DFT (PBE) gives MgCaO2 (R-3m) a calculated lowest direct band-gap energy E_dir of 4.467 eV.
DFT (PBE) gives Li2SnN2 (P-3m1) a calculated lowest direct band-gap energy E_dir of 2.297 eV.
HSEsol gives ZnSiO3 (C2/m) a calculated lowest direct band-gap energy E_dir of 4.471 eV.
HSE06@PBE gives MgZn2Te3 (Imm2) a calculated lowest direct band-gap energy E_dir of 2.613 eV.
PBE0@PBE predicts that TaNbO5 (C2/m) (+2% uniaxial strain along [010]) has a calculated lowest direct band-gap energy E_dir of 4.418 eV.
DFT-LDA predicts that ordered W0.5Mo0.5S1.5Te0.5 (P3m1) ((0001) plane strained biaxially by +2%) has a calculated lowest direct band-gap energy E_dir of 1.024 eV.
HSE06@PBE gives thortveitite-type In2Ge2O7 (+1% [001] uniaxial strain) a calculated lowest direct band-gap energy E_dir of 3.742 eV. Experimentally, unstrained In2Ge2O7 (C2/m) has a band gap of 4.43 eV.
HSEsol predicts that BiSbTe3 (Cm) has a calculated lowest direct band-gap energy E_dir of 0.360 eV.
PBE+D3(BJ) gives ε-InSe a calculated lowest direct band-gap energy E_dir of 0.318 eV. As measured, it has a band gap of 1.31 eV (4 K, near-band-edge photoluminescence peak).
HSE06+D3(BJ) gives ilmenite-type MgSiO3 a calculated lowest direct band-gap energy E_dir of 8.123 eV. When MgSiO3 (enstatite, Pbca) is measured, the band gap is 8.8 eV (300 K, normal-incidence specular reflectance).
DFT (PBE) gives Si2Sb2O (Cmc21) (remark: doubtful: the gap is so narrow that the bands may be crossed or inverted) a calculated lowest direct band-gap energy E_dir of 0.282 eV.
HSE06@PBE gives β-BiI (+1% [100] uniaxial strain) a calculated lowest direct band-gap energy E_dir of 0.969 eV. In the lab, BiI (C2/m) shows a band gap of 0.14 eV (ARPES on cleaved).
HSE06@PBE gives ordered In0.5Ga0.5P0.5As0.5 (P3m1) (+2.25% [0001] uniaxial strain) a calculated lowest direct band-gap energy E_dir of 0.877 eV.
hybrid DFT (HSE06) gives PbZnS2 (P3m1) a calculated lowest direct band-gap energy E_dir of 2.236 eV.
PBEsol+D3 predicts that an atomically thin sheet of ordered SnS1.25Se0.75 (+1.2% in-plane biaxial strain) has a calculated lowest direct band-gap energy E_dir of 1.088 eV.
PBE0@PBE gives ordered In0.5Al0.5BN2 (P3m1) a calculated lowest direct band-gap energy E_dir of 2.525 eV.
HSE06@PBE predicts that In2Ga3AlAs6 (Cm) has a calculated lowest direct band-gap energy E_dir of 0.911 eV.
DFT (r2SCAN) predicts that an atomically thin sheet of SnS (-1.5% in-plane biaxial strain) (remark: doubtful: it relaxed to a cell whose proportions differ from the given one's by over 8%) has a calculated lowest direct band-gap energy E_dir of 1.931 eV.
hybrid DFT (HSE06) predicts that ScTaO4 (Cmmm) has a calculated lowest direct band-gap energy E_dir of 3.767 eV.
DFT (PBE) gives ordered BaZr0.5Ti0.5O3 (P4/mmm) (P4mm starting geometry) a calculated lowest direct band-gap energy E_dir of 2.061 eV.
TPSS predicts that MgZnO2 (P3m1) (-0.75% biaxial strain in the (0001) plane) has a calculated lowest direct band-gap energy E_dir of 1.932 eV. In experiments on MgZnO2 (alloy, P63mc), the band gap is 4.5 eV (film).
PBE0@PBE gives wurtzite ZnS (P63mc) a calculated lowest direct band-gap energy E_dir of 4.123 eV. Experiment gives it a band gap of 3.91 eV (2H, 2 K, gap at Gamma).
hybrid DFT (HSE06) gives C3Si (P-4m2) a calculated lowest direct band-gap energy E_dir of 2.822 eV.
r²SCAN+D3(BJ) gives ordered PbTe0.75Se0.25 (P-43m) a calculated lowest direct band-gap energy E_dir of 0.829 eV.